Computed values

Q: What does r2SCAN+SOC give for HfTi3Nb2N6 [P3m1]?
A: The density of states within about 0.4 eV of the Fermi level is 0.409 states/eV per atom.

Task: estimate the DFT (LDA) result for AlB7N8 [Cmm2].
Answer: calculated smallest direct gap 3.906 eV

Q: What does DFT (PBEsol) give for CaGe2 (calcium digermanide) [I4/mmm]?
A: The volume is 21.3 Å³/atom.

Q: What does DFT (r2SCAN) give for Na2S [P63/mmc] (at 8 GPa)?
A: The calculated band gap is 3.04 eV.

Q: What does hybrid DFT (HSE06) give for orthorhombic zinc silicon nitride [Pna21]?
A: The calculated band gap is 4.95 eV.

Q: What does HSE06@PBE give for PbSnO2 [P4mm]?
A: The calculated band gap is 1.23 eV.

Q: What does DFT (PBEsol) give for Pd3Ni5 [P2/m] (+1.5% shear, axes [100] and [010])?
A: The mean distance to the nearest neighbour is 2.511 Å, the shortest distance from Ni to its first shell of neighbours is 2.482 Å and the longest distance from Ni to its first shell of neighbours is 2.723 Å.

Q: What does PBE0 give for alpha-vanadium pentoxide [Pmmn]?
A: The calculated band gap is 4.00 eV.
In experiments on V2O5 (Pmmn), the optical gap is 2.31 eV (powder, diffuse reflectance).

Q: What does BLYP give for MgCd2ZnS4 [P3m1]?
A: The calculated smallest direct gap is 1.654 eV.

Q: What does PBE+D3(BJ) give for Sb2S2Te [I4/mmm] (at 1.5 GPa) (remark: doubtful)?
A: The density of states within about 0.2 eV of the Fermi level is 0.119 states/eV per atom.

Task: estimate the DFT (PBE) result for PbSrTi2O6 [I-42m].
Answer: volume 12.3 Å³/atom

Task: estimate the PET-MAD-S 1.6+D3(BJ) (machine-learned potential) result for Sn3PtS6Se2 [Cm].
Answer: lowest optical phonon at the zone centre (negative if imaginary) 28.15 cm⁻¹

Task: estimate the DFT (LDA) result for Pb4GeSn3 [P2] (uniaxially strained by -1% along [001]).
Answer: volume 33.4 Å³/atom

Task: estimate the WC result for Li2O (lithium oxide) [Fm-3m] (ε_biax = +2.4% in the (110) plane).
Answer: energy relative to the unstrained cell 5.133 meV/atom and mean in-plane stress, positive in tension 4.107 GPa

Q: What does PBE+D3(BJ) give for Cd2SbCl [R3m]?
A: The density of states within about 0.2 eV of the Fermi level is 0.191 states/eV per atom, the mean Fermi velocity is 3.660 10⁵ m/s, the shear modulus (Hill average) is 4.31 GPa, the Young's modulus (Hill average) is 12.25 GPa, the elastic constant C11 is 48.32 GPa and the elastic constant C12 is 40.91 GPa.

Task: estimate the rVV10 result for GeSb2S2Te2 [R3m] (under biaxial strain of +3% in the (0001) plane, other dimensions fixed) (remark: without LO-TO splitting).
Answer: top optical phonon 204 cm-1

Task: estimate the PET-MAD-S 1.6 (machine-learned potential) result for AlGaP2 [P3m1] (ε_biax = +2% in the (0001) plane).
Answer: energy relative to the unstrained cell 9.345 meV/atom and mean in-plane stress, positive in tension 3.563 GPa

Task: estimate the DFT (LDA) result for Sn4Ge2Se3Te3 [P2/m] (at 4 GPa).
Answer: volume 24.9 Å³/atom

Q: What does PW91 give for TiTaO4 [I-4m2]?
A: The net moment is 0.13 μB/atom.

Task: estimate the hybrid DFT (HSE06) result for Sr2TiN2Br2 [I4/mmm].
Answer: calculated smallest direct gap 1.377 eV

Q: What does MACE-MPA-0 (machine-learned potential) give for ZrNbTi2O8 [C222] (ε_biax = +2.4% in the (010) plane)?
A: The energy relative to the unstrained cell is 9.193 meV/atom and the mean in-plane stress, positive in tension is 4.616 GPa.

Q: What does WC give for Ruddlesden-Popper Ba2ZrO4 [I4/mmm]?
A: The calculated band gap is 3.04 eV.

Task: estimate the DFT (r2SCAN) result for a sheet of HfBiCl (+1% biaxial strain in its plane) (remark: doubtful).
Answer: work function 3.87 eV

Task: estimate the rev-vdW-DF2 result for InCuO [Pma2].
Answer: volume 17.6 Å³/atom